Calculated properties

monoclinic copper germanium sulfide [Cc, no. 9]
functional: r2SCAN0
theoretical Eg^dir: 2.36 eV
lab value: band gap = 1.59 eV (exciton photoluminescence)